When rhombohedral LaNi$_2$Si (No. 166) is calculated with LDA, the electronic density of states near the Fermi level (within about 0.2 eV) is 0.701 states/eV per atom and the Fermi velocity averaged over the Fermi surface is 4.256 10⁵ m/s. We ran PBEsol on rock salt NbN and found that its bulk modulus B$_0$ is 336 GPa. Experiment gives it a bulk modulus of 348 GPa. We ran PBE on MgCdZn2O4 (R3m) (+1.5% biaxial strain in the (0001) plane, other dimensions held) and found that its effective mass of electrons is 0.15 m_0. When RbCdF3 (Pm-3m) (on the lattice of CsCdF3) is calculated with PBE, the lowest ω$_{opt}$(Γ) (< 0 if imaginary) is 44.81 cm^-1, the relative permittivity ε$_r$ (electronic contribution, averaged over directions) is 2.388, the direction-averaged n(0) is 1.545 and the refractive index difference n$_e$ − n$_o$ is 0.000. We ran GFN1-xTB (tight binding) on a sheet of Zr4S5Se3 and found that its hole effective mass m$_h$* harmonically averaged over directions is 0.561 m_0. When NaMo2O4 (Fd-3m) is calculated with PBE (remark: not the ground state), the magnetization M is 0.41 μB per atom. We ran LDA on AlInPAs (R3m) (+1.6% biaxial strain in the (11-20) plane) and found that its mean atomic volume is 24.1 A^3/atom. We ran HSE06@PBE on trigonal MgB$_2$Br$_8$ (No. 164) and found that its theoretical smallest valence-to-conduction band gap at the same k-point is 3.343 eV. When orthorhombic NiAl$_7$ (No. 65) ([100] axis strained uniaxially by -3%) is calculated with PBE, the electronic density of states near the Fermi level (within about 0.2 eV) is 0.400 states/eV per atom, the elastic strain energy is 4.551 meV atom⁻¹ and the uniaxial stress (tension positive) is -2.770 GPa. We ran PBEsol on monoclinic Pd$_2$Au$_3$Cu$_2$Si$_3$ (No. 10) ([010] axis strained uniaxially by +1.6%) and found that its elastic strain energy is 0.799 meV atom⁻¹ and its uniaxial stress (tension positive) is 1.002 GPa. We ran PBEsol on gamma-Fe (remark: not the ground state; doubtful) and found that its mean atomic volume is 9.9 A^3/atom. As measured, it has a volume of 11.89 Å³/atom (diffraction). We ran PBE on monoclinic TiSi$_2$O$_6$ (No. 5) and found that its ΔE$_f$ is -2.88 eV atom⁻¹. We ran HSE06@PBE on YTaO4 (P21) and found that its theoretical bandgap is 5.03 eV. Measurements on YTaO4 (phase not stated) find an optical gap of 5.1 eV (absorbance spectrum). We ran r2SCAN on rhombohedral ordered Cd$_{0.6}$Hg$_{0.4}$S$_{0.6}$Se$_{0.4}$ (No. 160) and found that its lowest ω$_{opt}$(Γ) (< 0 if imaginary) is 16.23 cm^-1. When Cu2ScAlO4 (P-3m1) is calculated with PBE, the bulk modulus B$_0$ is 146 GPa. We ran GFN1-xTB (tight binding) on cubic Ti$_4$C$_3$N (No. 221) (ε = +3% along [001], all other strain components zero) (remark: without LO-TO splitting) and found that its highest-frequency Γ mode without LO–TO splitting is 529 cm^-1.